DFT results

r2SCAN+U gives Mn2O3 (manganese(III) oxide) (Pca2_1) a density ρ of 5.27 g/cm^3 and an E_compound − E_competing phases of 66 meV atom⁻¹. As measured, Mn2O3 (phase not stated) has a density of 5 g/cm³.
HSE06 hybrid DFT gives Cl3HgTl (Pnma) a calculated minimum direct band gap of 3.76 eV. In the lab, it shows a band gap of 2.74 eV (single crystal, 292 K, optical absorption edge).
r2SCAN meta-GGA predicts that ScPdAl (P-62m) has a bulk modulus B_0 of 117 GPa.
r2SCAN+U predicts that F6MgMnRb2 (P4/mmm) has a cell volume per atom of 14.3 Å3/atom.
GGA-PBE gives Li15Mg2Ge2 (R-3m) a formation energy per atom of -0.16 eV per atom.
r2SCAN+U gives Fe5O14Ti3 (Cm) a density ρ of 4.30 g/cm^3 and an E_compound − E_competing phases of 55 meV atom⁻¹.
r2SCAN meta-GGA gives AgKS3Th (Cmcm) a formation energy per atom of -1.63 eV per atom.
r2SCAN+rVV10 gives KYO2 (R-3m) a density ρ of 4.20 g/cm^3 and a cohesive energy of 5.81 eV per atom.